Relaxed structures from a DFT study of interstitial Pt in GeO2 (P3121)

They can include metastable forms and reference structures, such as a clean host or a free molecule. Learned potentials proposed many of the starting structures, and made any amorphous part.

A periodic cell (Ge24O48Pt), relaxed in r2SCAN with forces of up to 0.49 eV/Å left:
73
Lattice="-4.9875 -8.6387 0 -9.9751 0 0 0 0 -11.3487" pbc="T T T"
Ge -11.06 -1.927 -11.319
Ge -6.089 -1.945 -11.343
O -4.33 -4.692 -10.985
O -9.191 -4.723 -10.835
O -6.736 -0.382 -10.847
O -1.666 -0.347 -10.795
O -8.855 -7.398 -9.975
O -13.795 -7.289 -9.986
O -11.241 -3.023 -9.948
O -6.268 -2.995 -9.928
Ge -12.766 -8.625 -9.481
Ge -5.25 -4.374 -9.517
Ge -2.815 -0.081 -9.488
Ge -10.125 -4.274 -9.409
O -3.689 -1.568 -9.097
O -6.304 -5.702 -9.026
O -11.206 -5.565 -8.892
O -8.795 -1.298 -8.906
O -4.09 -4.168 -8.197
O -11.769 -8.193 -8.081
O -9.035 -3.938 -8.059
O -7.03 -8.229 -7.956
Ge -3.386 -2.638 -7.692
Ge -6.204 -6.705 -7.581
Ge -11.245 -6.628 -7.509
Ge -8.48 -2.346 -7.503
O -1.675 -2.679 -7.226
O -4.571 -7.05 -7.033
O -6.792 -2.476 -7.043
O -9.58 -6.917 -6.845
Pt -4.266 -0.292 -6.419
O -7.01 -5.87 -6.244
O -12.108 -5.948 -6.147
O -4.061 -2.266 -6.077
O -9.355 -1.736 -6.096
Ge -11.054 -1.949 -5.712
Ge -6.007 -1.594 -5.686
Ge -3.794 -6.281 -5.633
Ge -8.609 -6.054 -5.572
O -4.441 -4.704 -5.262
O -9.341 -4.526 -5.176
O -1.634 -0.332 -5.225
O -7.098 -0.238 -5.221
O -11.393 -2.944 -4.282
O -6.215 -2.695 -4.28
O -13.979 -7.233 -4.163
O -8.646 -7.052 -4.128
Ge -7.731 -8.562 -3.885
Ge -5.29 -4.123 -3.832
Ge -12.93 -8.588 -3.721
Ge -10.338 -4.239 -3.727
O -11.308 -5.64 -3.298
O -3.808 -1.188 -3.285
O -6.371 -5.398 -3.244
O -8.921 -1.31 -3.192
O -6.691 -8.19 -2.497
O -4.161 -3.851 -2.493
O -11.815 -8.255 -2.384
O -9.295 -3.935 -2.338
Ge -6.13 -6.612 -1.978
Ge -11.128 -6.711 -1.899
Ge -3.58 -2.292 -1.928
Ge -8.603 -2.391 -1.841
O -4.463 -6.919 -1.472
O -9.465 -6.977 -1.401
O -6.919 -2.644 -1.394
O -1.911 -2.538 -1.407
O -6.952 -6.071 -0.502
O -11.934 -6.013 -0.49
O -4.428 -1.665 -0.505
O -9.366 -1.73 -0.39
Ge -3.648 -6.253 -0.065
Ge -8.619 -6.303 -0.008

A periodic cell (Ge24O48Pt, charge +2), relaxed in r2SCAN with forces of up to 0.40 eV/Å left:
73
Lattice="-4.9875 -8.6387 0 -9.9751 0 0 0 0 -11.3487" pbc="T T T"
Ge -8.435 -6.251 -11.337
Ge -1.259 -2.143 -11.288
O -7.044 -0.514 -10.945
O -9.124 -4.72 -10.785
O -4.116 -4.737 -10.742
O -1.637 -0.538 -10.72
O -4.457 -7.602 -10.414
Ge -8.761 -0.565 -10.368
Pt -11.495 -7.408 -9.977
O -8.628 -7.324 -9.95
O -11.355 -3.304 -9.989
O -6.242 -3.011 -9.951
Ge -10.139 -4.43 -9.376
Ge -5.216 -4.344 -9.396
Ge -2.681 -0.036 -9.373
O -6.307 -5.645 -8.957
O -9.128 -1.534 -9.005
O -3.749 -1.371 -8.98
O -11.131 -5.824 -8.827
O -11.446 -8.314 -8.21
O -6.676 -8.269 -7.979
O -4.252 -3.954 -7.982
O -9.258 -4.02 -7.919
Ge -6.09 -6.671 -7.524
Ge -8.656 -2.404 -7.523
Ge -3.61 -2.38 -7.532
Ge -10.989 -6.894 -7.268
O -6.95 -2.538 -7.162
O -4.379 -6.829 -7.127
O -1.928 -2.589 -7.059
O -9.287 -6.915 -6.894
O -4.451 -1.627 -6.177
O -6.836 -5.914 -6.11
O -9.422 -1.648 -6.136
O -11.878 -6.008 -6.045
Ge -3.629 -6.166 -5.675
Ge -6.135 -1.862 -5.743
Ge -1.135 -1.861 -5.661
Ge -8.482 -6.134 -5.527
O -6.782 -0.275 -5.296
O -4.197 -4.581 -5.162
O -1.755 -0.283 -5.192
O -9.175 -4.583 -5.058
O -13.827 -7.267 -4.308
O -6.349 -2.889 -4.32
O -11.308 -2.903 -4.242
O -8.732 -7.193 -4.136
Ge -7.706 -8.572 -3.758
Ge -12.725 -8.548 -3.844
Ge -5.303 -4.223 -3.833
Ge -10.278 -4.225 -3.729
O -6.369 -5.551 -3.373
O -3.795 -1.249 -3.31
O -11.32 -5.534 -3.163
O -8.794 -1.194 -3.221
O -11.616 -8.265 -2.488
O -6.661 -8.236 -2.369
O -4.389 -3.85 -2.36
O -9.351 -3.832 -2.262
Ge -6.054 -6.624 -2.012
Ge -10.975 -6.73 -1.93
Ge -8.564 -2.324 -1.915
Ge -3.645 -2.325 -1.942
O -4.321 -6.701 -1.666
O -9.331 -6.93 -1.361
O -1.98 -2.664 -1.434
O -6.935 -2.648 -1.382
O -6.786 -5.988 -0.523
O -4.42 -1.6 -0.496
O -11.893 -6.32 -0.398
O -9.461 -1.693 -0.378
Ge -3.715 -6.296 -0.069
Ge -6.045 -2.004 -0.008

A periodic cell (Ge24O48Pt), relaxed in r2SCAN with forces of up to 0.44 eV/Å left:
73
Lattice="-4.9875 -8.6387 0 -9.9751 0 0 0 0 -11.3487" pbc="T T T"
Ge -11.069 -1.921 -11.325
Ge -6.096 -1.937 -11.347
O -4.321 -4.68 -10.973
O -6.742 -0.373 -10.853
O -9.208 -4.709 -10.842
O -1.676 -0.333 -10.823
O -8.843 -7.37 -9.962
O -13.801 -7.285 -9.984
O -11.244 -3.002 -9.941
O -6.27 -2.983 -9.93
Ge -12.768 -8.619 -9.482
Ge -5.245 -4.352 -9.508
Ge -2.803 -0.062 -9.497
Ge -10.137 -4.264 -9.411
O -3.679 -1.552 -9.123
O -6.299 -5.679 -9.016
O -11.213 -5.561 -8.895
O -8.794 -1.296 -8.908
O -4.096 -4.124 -8.185
O -11.767 -8.19 -8.085
O -9.052 -3.934 -8.057
O -6.986 -8.231 -7.978
Ge -3.407 -2.584 -7.683
Ge -6.185 -6.7 -7.586
Ge -11.235 -6.627 -7.514
Ge -8.485 -2.345 -7.507
O -1.698 -2.654 -7.214
O -4.547 -7.034 -7.044
O -6.797 -2.492 -7.049
O -9.565 -6.925 -6.863
Pt -4.273 -0.302 -6.427
O -6.994 -5.894 -6.232
O -12.084 -5.96 -6.136
O -9.353 -1.731 -6.097
O -4.096 -2.278 -6.048
Ge -11.051 -1.942 -5.705
Ge -6.008 -1.629 -5.686
Ge -3.775 -6.284 -5.631
Ge -8.6 -6.073 -5.576
O -4.42 -4.71 -5.246
O -9.33 -4.544 -5.178
O -7.076 -0.257 -5.219
O -1.636 -0.331 -5.214
O -11.382 -2.953 -4.284
O -6.23 -2.723 -4.277
O -13.968 -7.25 -4.172
O -8.657 -7.076 -4.135
Ge -7.726 -8.571 -3.868
Ge -5.295 -4.143 -3.826
Ge -12.92 -8.603 -3.725
Ge -10.332 -4.252 -3.734
O -11.305 -5.649 -3.301
O -6.375 -5.425 -3.256
O -3.802 -1.208 -3.294
O -8.919 -1.319 -3.2
O -6.697 -8.199 -2.475
O -4.182 -3.862 -2.475
O -11.813 -8.262 -2.384
O -9.294 -3.944 -2.341
Ge -6.135 -6.616 -1.968
Ge -11.131 -6.716 -1.898
Ge -3.589 -2.302 -1.925
Ge -8.609 -2.397 -1.843
O -4.466 -6.91 -1.467
O -9.47 -6.981 -1.391
O -6.926 -2.645 -1.393
O -1.922 -2.553 -1.402
O -6.959 -6.052 -0.504
O -11.938 -6.011 -0.493
O -4.439 -1.652 -0.516
O -9.375 -1.727 -0.401
Ge -3.651 -6.245 -0.06
Ge -8.625 -6.288 -0.006

A periodic cell (Ge24O48Pt, charge +1, atomic moments summing to 0.9 μB), relaxed in r2SCAN:
73
Lattice="-4.9875 -8.6387 0 -9.9751 0 0 0 0 -11.3487" pbc="T T T"
Ge -8.648 -6.232 -11.331
O -4.315 -4.64 -10.961
O -9.271 -4.653 -10.862
O -6.768 -0.303 -10.876
O -1.832 -0.345 -10.884
O -13.835 -7.237 -9.969
O -8.82 -7.274 -9.902
O -11.337 -2.929 -9.925
O -6.279 -2.906 -9.916
Ge -12.776 -8.556 -9.488
Ge -5.27 -4.289 -9.525
Ge -10.253 -4.241 -9.459
Ge -7.743 -8.588 -9.446
O -6.312 -5.59 -8.969
O -11.332 -5.539 -8.963
O -8.804 -1.258 -8.969
O -3.816 -1.25 -8.808
O -4.131 -4.045 -8.18
O -11.756 -8.162 -8.09
O -6.671 -8.225 -8.088
O -9.214 -3.899 -8.073
Ge -6.035 -6.658 -7.597
Ge -11.164 -6.587 -7.574
Ge -3.465 -2.543 -7.62
Ge -8.572 -2.333 -7.595
O -4.376 -6.921 -7.09
O -9.402 -6.646 -7.094
O -1.811 -2.664 -7.081
O -6.888 -2.598 -7.133
Pt -4.322 -0.01 -6.607
O -6.827 -5.946 -6.169
O -11.904 -5.986 -6.1
O -4.37 -2.011 -6.121
O -9.348 -1.692 -6.139
Ge -6.148 -1.98 -5.665
Ge -13.584 -6.269 -5.633
Ge -8.476 -6.074 -5.623
Ge -11.012 -1.949 -5.642
O -4.252 -4.703 -5.168
O -9.137 -4.568 -5.068
O -6.777 -0.416 -5.144
O -1.666 -0.38 -5.148
O -8.804 -7.361 -4.426
O -13.809 -7.341 -4.256
O -11.304 -3.015 -4.27
O -6.346 -3.032 -4.276
Ge -5.281 -4.341 -3.78
Ge -2.745 -0.016 -3.794
Ge -10.262 -4.315 -3.712
Ge -7.798 -0.041 -3.743
O -11.263 -5.703 -3.319
O -6.356 -5.659 -3.309
O -8.852 -1.363 -3.263
O -3.825 -1.324 -3.331
O -11.767 -8.3 -2.352
O -6.813 -8.251 -2.356
O -4.288 -3.944 -2.38
O -9.302 -3.962 -2.28
Ge -11.126 -6.73 -1.882
Ge -6.164 -6.688 -1.88
Ge -3.661 -2.37 -1.904
Ge -8.65 -2.389 -1.836
O -9.453 -6.95 -1.381
O -4.481 -6.936 -1.436
O -6.969 -2.615 -1.373
O -1.985 -2.606 -1.414
O -11.956 -5.989 -0.512
O -6.972 -5.998 -0.472
O -4.465 -1.657 -0.502
O -9.468 -1.667 -0.45
Ge -3.662 -6.213 -0.051
Ge -6.139 -1.877 -0.003
Ge -1.177 -1.907 -0.011

A periodic cell (Ge54O108Pt, charge +4, atomic moments summing to 1.8 μB), relaxed in r2SCAN with forces of up to 0.17 eV/Å left:
163
Lattice="7.4813 -4.3193 -11.3487 0 8.6387 -11.3487 7.4813 4.3193 11.3487" pbc="T T T"
O 8.036 2.687 -17.495
Ge 6.36 2.459 -17.007
O 5.708 4.013 -16.528
O 8.64 5.729 -15.673
O 3.713 5.699 -15.59
O 6.266 1.468 -15.527
Ge 9.703 4.415 -15.161
Ge 7.142 0.023 -15.146
Ge 4.706 4.324 -15.107
O 8.67 3.043 -14.686
O 11.158 7.282 -14.644
O 6.15 7.352 -14.595
O 5.761 4.67 -13.722
O 10.689 4.695 -13.727
O 8.226 0.439 -13.623
Ge 8.828 2.186 -13.18
Ge 6.436 6.21 -13.246
Ge 11.38 6.246 -13.226
O 7.918 -2.324 -12.841
O 8.118 6.056 -12.793
O 5.527 1.683 -12.684
O 3.082 6.034 -12.745
Ge 8.617 -0.824 -12.303
O 7.923 2.835 -11.838
O 5.617 6.929 -11.846
O 10.58 6.95 -11.818
Ge 11.347 2.419 -11.295
Ge 6.273 2.481 -11.302
Ge 3.996 6.533 -11.345
Ge 8.906 6.722 -11.341
Ge 13.843 6.712 -11.326
O 8.249 0.028 -10.857
O 8.245 8.289 -10.874
O 13.224 8.295 -10.867
O 5.607 4.038 -10.828
O 10.673 3.969 -10.839
O 3.418 8.185 -10.77
O 11.149 1.332 -9.919
O 6.129 1.472 -9.85
O 3.663 5.688 -9.851
O 8.654 5.672 -9.944
O 13.655 5.677 -9.909
Ge 7.244 8.605 -9.457
Ge 12.204 8.634 -9.46
Ge 7.179 0.122 -9.432
Ge 9.698 4.359 -9.413
Ge 4.692 4.328 -9.342
Ge 2.293 8.579 -9.333
O 6.25 -1.318 -9.067
O 6.19 7.274 -8.986
O 11.185 7.301 -8.95
O 3.646 2.999 -8.889
O 8.645 3.039 -8.89
O 1.142 7.355 -8.946
O 8.242 0.382 -8.057
O 13.257 9.022 -8.089
O 5.73 4.683 -7.966
O 10.732 4.695 -8.027
O 3.298 9.028 -7.993
O 8.204 8.992 -8.033
Ge 6.374 -2.355 -7.63
Ge 3.826 1.896 -7.526
Ge 8.906 1.934 -7.544
Ge 1.334 6.257 -7.532
Ge 6.391 6.271 -7.541
Ge 11.368 6.26 -7.535
O 8.079 -2.58 -7.199
O 3.034 6.093 -7.105
O 5.495 1.648 -6.956
O 10.569 1.695 -7.049
O 8.052 6.013 -7.044
O 13.034 5.998 -7.011
O 5.571 -1.669 -6.212
O 10.544 -1.621 -6.185
O 5.543 7.011 -6.175
O 8.065 2.498 -6.072
O 3.052 2.61 -6.111
O 13.059 2.634 -6.112
O 10.553 6.974 -6.141
Ge 8.865 -1.911 -5.769
Ge 3.907 -1.975 -5.708
Ge 6.371 2.501 -5.717
Ge 8.882 6.734 -5.655
Ge 3.859 6.825 -5.725
Ge 1.376 2.394 -5.632
Ge 11.377 2.406 -5.641
O 8.172 -0.339 -5.272
O 3.291 -0.378 -5.213
O 10.741 3.978 -5.182
O 5.92 4.088 -5.168
O 8.234 8.298 -5.179
O 3.214 8.38 -5.225
O 0.816 3.972 -5.055
O 3.678 5.753 -4.313
O 1.226 1.327 -4.225
O 11.17 1.333 -4.247
O 8.683 5.685 -4.245
O 6.205 9.99 -4.229
O 6.128 1.34 -4.125
Ge 2.218 -0.068 -3.857
Ge 7.32 -0.104 -3.778
Ge 12.191 -0.032 -3.81
Ge 9.729 4.353 -3.786
Ge 4.817 4.524 -3.847
Ge 7.233 8.638 -3.769
O 3.914 3.017 -3.523
O 8.688 2.991 -3.336
O 13.515 3.105 -3.281
O 6.193 7.305 -3.272
O 11.162 7.313 -3.252
O 8.681 11.666 -3.174
Ge 4.738 1.61 -2.936
O 3.472 0.41 -2.59
O 8.198 0.398 -2.364
O 13.215 0.358 -2.406
O 5.72 4.733 -2.359
O 10.72 4.674 -2.36
O 8.255 8.977 -2.36
Ge 8.9 1.964 -1.929
Ge 13.667 1.966 -1.926
Ge 11.333 6.243 -1.853
Ge 6.394 6.291 -1.842
Ge 8.854 10.528 -1.825
O 10.52 1.671 -1.354
O 5.575 10.327 -1.396
O 2.942 6.016 -1.302
O 8.046 6.007 -1.337
O 5.19 1.637 -1.188
O 2.9 3.068 -0.976
O 7.935 2.668 -0.624
O 12.957 2.68 -0.491
O 5.521 6.972 -0.469
O 10.537 6.943 -0.439
O 8.063 11.255 -0.43
Pt 3.235 1.327 -0.3
Ge 6.365 2.402 0.053
Ge 11.304 2.405 0.056
Ge 8.865 6.716 0.059
O 5.686 3.951 0.479
O 10.628 3.961 0.495
O 8.232 8.294 0.522
O 1.798 1.356 0.953
O 6.149 1.268 1.368
O 11.16 1.343 1.449
O 8.646 5.679 1.475
Ge 9.662 4.319 1.928
Ge 4.749 4.363 1.931
Ge 7.197 8.647 1.909
O 3.757 2.966 2.357
O 8.633 2.967 2.395
O 6.161 7.313 2.401
O 10.727 4.646 3.307
O 5.769 4.694 3.32
O 8.202 9.016 3.325
Ge 8.864 1.912 3.799
Ge 3.946 1.986 3.813
Ge 6.373 6.277 3.813
O 5.601 1.7 4.296
O 10.547 1.66 4.259
O 8.048 6.046 4.311
O 8.099 2.621 5.231
Ge 6.419 2.388 5.708
O 5.749 3.953 6.156

A periodic cell (Ge54O108Pt, charge +2), relaxed in r2SCAN:
163
Lattice="7.4813 -4.3193 -11.3487 0 8.6387 -11.3487 7.4813 4.3193 11.3487" pbc="T T T"
O 8.077 2.639 -17.511
Ge 6.404 2.384 -17.027
O 5.762 3.944 -16.536
O 6.213 1.313 -15.635
O 8.654 5.516 -15.569
O 3.724 5.633 -15.628
Ge 7.254 -0.014 -15.149
Ge 9.754 4.212 -15.104
Ge 4.748 4.292 -15.131
O 6.192 7.274 -14.653
O 11.167 7.266 -14.707
O 8.716 2.882 -14.632
O 8.222 0.294 -13.7
O 5.761 4.648 -13.726
O 10.755 4.651 -13.72
Ge 11.357 6.24 -13.26
Ge 8.869 1.856 -13.201
Ge 6.38 6.221 -13.242
O 3.078 5.981 -12.778
O 8.063 6.027 -12.764
O 5.569 1.701 -12.743
O 10.544 6.989 -11.887
O 8.063 2.606 -11.825
O 5.569 6.933 -11.845
Ge 8.836 -1.938 -11.379
Ge 3.892 6.684 -11.381
Ge 8.868 6.777 -11.388
Ge 6.38 2.413 -11.347
Ge 11.357 2.393 -11.329
O 8.253 -0.354 -10.878
O 5.759 3.986 -10.864
O 10.754 3.982 -10.871
O 3.225 8.257 -10.943
O 8.221 8.339 -10.89
O 13.239 8.309 -10.902
O 13.671 5.689 -9.976
O 8.717 5.752 -9.956
O 8.724 -2.949 -9.929
O 6.192 1.36 -9.936
O 11.166 1.366 -9.882
O 3.7 5.672 -9.946
Ge 7.242 0.03 -9.482
Ge 4.748 4.343 -9.458
Ge 9.754 4.421 -9.485
Ge 2.227 8.609 -9.543
Ge 12.242 8.658 -9.487
Ge 7.254 8.648 -9.441
O 6.245 -1.319 -8.967
O 3.723 3.002 -8.961
O 8.654 3.118 -9.019
O 1.197 7.323 -8.959
O 6.213 7.322 -8.953
O 11.204 7.328 -8.982
O 3.376 8.934 -8.207
O 8.288 0.46 -8.104
O 5.763 4.691 -8.054
O 8.301 9.001 -8.064
O 13.281 8.995 -8.095
O 10.743 4.716 -8.048
Ge 6.42 -2.402 -7.588
Ge 3.954 1.95 -7.564
Ge 8.804 2.072 -7.638
Ge 1.415 6.258 -7.56
Ge 6.405 6.251 -7.562
Ge 11.399 6.289 -7.571
O 10.604 1.941 -7.179
O 8.114 -2.644 -7.107
O 5.639 1.721 -7.083
O 3.09 6.012 -7.086
O 8.077 5.994 -7.077
O 13.063 6.005 -7.079
Pt 10.771 -0.003 -6.62
O 5.639 -1.725 -6.157
O 13.165 2.661 -6.176
O 5.581 6.948 -6.161
O 10.572 6.94 -6.154
O 10.604 -1.946 -6.061
O 3.17 2.638 -6.133
O 8.115 2.639 -6.133
Ge 3.954 -1.954 -5.677
Ge 6.42 2.397 -5.652
Ge 11.5 2.577 -5.707
Ge 3.917 6.665 -5.669
Ge 8.896 6.696 -5.68
Ge 8.804 -2.076 -5.602
Ge 1.497 2.4 -5.649
O 3.309 -0.389 -5.196
O 0.818 3.953 -5.178
O 3.259 8.237 -5.194
O 8.251 8.249 -5.174
O 8.289 -0.465 -5.135
O 5.799 3.958 -5.146
O 10.855 4.019 -5.035
O 11.089 1.021 -4.789
O 1.251 1.311 -4.286
O 6.246 1.315 -4.273
O 3.724 5.627 -4.257
O 8.679 5.631 -4.281
O 6.218 9.911 -4.267
Ge 12.25 -0.086 -3.842
Ge 2.272 -0.043 -3.809
Ge 7.242 -0.034 -3.758
Ge 4.761 4.294 -3.753
Ge 7.252 8.575 -3.756
Ge 9.709 4.345 -3.697
O 13.652 2.976 -3.357
O 8.724 2.946 -3.309
O 3.708 2.965 -3.284
O 6.19 7.265 -3.264
O 11.18 7.283 -3.293
O 8.687 11.599 -3.321
O 3.255 0.326 -2.389
O 8.251 0.349 -2.361
O 13.052 0.464 -2.398
O 8.255 8.971 -2.362
O 5.76 4.644 -2.339
O 10.709 4.697 -2.298
Ge 3.87 1.893 -1.889
Ge 8.835 1.932 -1.859
Ge 13.818 1.979 -1.908
Ge 6.385 6.216 -1.855
Ge 11.374 6.271 -1.859
Ge 8.886 10.55 -1.909
O 5.54 1.637 -1.387
O 0.514 1.664 -1.41
O 10.525 1.737 -1.409
O 3.063 5.962 -1.352
O 8.062 5.998 -1.372
O 5.56 10.375 -1.445
O 3.043 2.577 -0.481
O 7.996 2.649 -0.48
O 13.022 2.679 -0.504
O 10.56 6.973 -0.461
O 8.062 11.274 -0.52
O 5.56 6.896 -0.446
Ge 6.337 2.336 0.016
Ge 11.352 2.422 -0.002
Ge 8.885 6.723 0.017
Ge 6.384 11.056 -0.037
O 5.572 3.851 0.506
O 10.735 3.989 0.496
O 8.251 8.301 0.469
O 11.19 1.351 1.393
O 8.688 5.676 1.43
O 6.169 1.337 1.464
Ge 4.768 4.399 1.95
Ge 9.754 4.359 1.916
Ge 7.251 8.697 1.864
O 8.732 3.005 2.394
O 6.216 7.362 2.376
O 3.608 3.292 2.896
O 5.906 4.736 3.248
O 10.793 4.704 3.303
O 8.252 9.024 3.281
Ge 6.532 6.311 3.745
Ge 4.019 1.737 3.816
Ge 8.978 1.916 3.756
O 10.651 1.676 4.242
O 5.684 1.652 4.285
O 8.177 6.05 4.265
O 8.177 2.584 5.191
Ge 6.533 2.322 5.712
O 5.906 3.897 6.209

A periodic cell (Ge54O108Pt), relaxed in r2SCAN:
163
Lattice="7.4813 -4.3193 -11.3487 0 8.6387 -11.3487 7.4813 4.3193 11.3487" pbc="T T T"
O 8.03 2.632 -17.533
O 10.774 6.324 -17.318
Ge 6.36 2.416 -17.035
O 5.72 3.979 -16.544
O 6.167 1.364 -15.63
O 3.661 5.655 -15.629
O 8.684 5.816 -15.615
Ge 9.667 4.423 -15.181
Ge 7.221 0.047 -15.135
Ge 4.709 4.331 -15.138
O 8.606 3.121 -14.626
O 6.059 7.334 -14.566
O 8.24 0.443 -13.755
O 10.748 4.736 -13.811
O 5.717 4.671 -13.726
Ge 8.843 2.024 -13.267
Ge 11.363 6.293 -13.278
Ge 6.341 6.237 -13.215
O 5.536 1.706 -12.757
O 3.043 5.988 -12.766
O 8.023 6.003 -12.753
O 10.534 6.939 -11.858
O 8.026 2.655 -11.829
O 5.538 6.905 -11.792
Ge 6.35 2.408 -11.354
Ge 11.337 2.392 -11.355
Ge 3.848 6.695 -11.359
Ge 8.863 6.713 -11.371
Ge 13.844 6.739 -11.367
O 8.227 -0.348 -10.854
O 5.71 3.969 -10.859
O 3.198 8.269 -10.933
O 8.233 8.277 -10.882
O 13.219 8.303 -10.863
O 10.716 3.956 -10.846
O 6.152 1.345 -9.956
O 11.142 1.287 -9.985
O 13.643 5.673 -9.971
O 8.699 -2.968 -9.942
O 3.647 5.657 -9.943
O 8.679 5.679 -9.947
Ge 7.185 0.006 -9.476
Ge 4.698 4.332 -9.456
Ge 9.718 4.356 -9.452
Ge 2.26 8.645 -9.483
Ge 7.242 8.632 -9.462
Ge 12.234 8.67 -9.441
O 6.18 -1.333 -8.952
O 3.665 2.991 -8.976
O 1.2 7.329 -8.978
O 6.184 7.32 -8.961
O 11.178 7.34 -8.964
O 8.674 3.034 -8.939
O 3.368 8.954 -8.151
O 8.183 0.418 -8.071
O 5.715 4.693 -8.059
O 8.281 8.983 -8.077
O 13.266 9.017 -8.05
O 10.723 4.706 -8.043
Ge 3.84 1.935 -7.573
Ge 1.367 6.255 -7.587
Ge 6.334 6.263 -7.556
Ge 11.341 6.287 -7.559
Ge 6.42 -2.374 -7.535
Ge 8.739 1.988 -7.539
O 8.096 -2.573 -7.052
O 5.507 1.704 -7.051
O 3.027 5.962 -7.085
O 8.007 6.01 -7.063
O 13.009 6.03 -7.073
O 10.422 1.674 -6.917
Pt 10.671 -0.352 -6.459
O 5.548 -1.7 -6.154
O 3.005 2.629 -6.182
O 12.986 2.733 -6.235
O 5.496 6.946 -6.16
O 10.503 6.97 -6.164
O 7.96 2.667 -6.124
Ge 3.874 -1.932 -5.686
Ge 8.914 -1.754 -5.688
Ge 1.336 2.387 -5.684
Ge 3.819 6.683 -5.678
Ge 8.829 6.728 -5.678
Ge 6.282 2.405 -5.627
Ge 11.375 2.514 -5.603
O 3.245 -0.359 -5.199
O 7.936 -0.319 -5.214
O 0.714 3.958 -5.201
O 5.676 3.994 -5.182
O 10.663 4.05 -5.189
O 3.124 8.217 -5.227
O 8.188 8.293 -5.202
O 1.172 1.326 -4.286
O 3.623 5.657 -4.254
O 8.621 5.692 -4.256
O 6.146 9.982 -4.309
O 6.063 1.406 -4.187
O 11.29 1.48 -4.181
Ge 2.229 0.003 -3.8
Ge 12.27 0.047 -3.799
Ge 4.678 4.342 -3.766
Ge 9.661 4.37 -3.754
Ge 7.183 8.657 -3.794
Ge 7.079 0.03 -3.733
O 11.176 -1.228 -3.286
O 3.651 2.997 -3.298
O 8.675 2.988 -3.306
O 13.659 3.043 -3.278
O 6.147 7.325 -3.294
O 11.149 7.314 -3.305
O 8.668 11.635 -3.302
O 3.238 0.372 -2.397
O 8.189 0.372 -2.395
O 13.271 0.392 -2.385
O 5.702 4.701 -2.373
O 10.697 4.706 -2.37
O 8.199 9.016 -2.396
Ge 3.867 1.938 -1.903
Ge 8.865 1.92 -1.905
Ge 13.862 1.969 -1.887
Ge 6.347 6.267 -1.894
Ge 11.345 6.274 -1.892
Ge 8.853 10.574 -1.904
O 0.573 1.741 -1.403
O 5.538 1.71 -1.395
O 10.536 1.681 -1.404
O 8.023 6.02 -1.412
O 3.033 6.077 -1.43
O 5.552 10.373 -1.431
O 8.062 2.627 -0.505
O 13.024 2.644 -0.485
O 3.056 2.671 -0.517
O 5.531 6.954 -0.486
O 10.521 6.959 -0.49
O 8.043 11.272 -0.497
Ge 1.398 2.41 0.006
Ge 6.392 2.391 -0.008
Ge 11.35 2.389 -0.004
Ge 8.846 6.711 -0.008
O 5.856 4.001 0.483
O 10.708 3.957 0.479
O 8.214 8.283 0.464
O 6.209 1.321 1.38
O 11.175 1.347 1.41
O 8.658 5.656 1.397
Ge 4.738 4.286 1.815
Ge 9.695 4.316 1.879
Ge 7.199 8.658 1.858
O 3.853 2.8 2.145
O 6.159 7.312 2.326
O 8.655 2.988 2.38
O 5.58 4.738 3.319
O 10.697 4.686 3.285
O 8.192 9.013 3.272
Ge 4.015 1.886 3.689
Ge 6.325 6.282 3.744
Ge 8.884 1.921 3.772
O 5.723 1.738 4.16
O 10.563 1.691 4.246
O 7.977 6.008 4.269
O 8.112 2.611 5.206
Ge 6.419 2.398 5.648
O 5.859 3.992 6.184
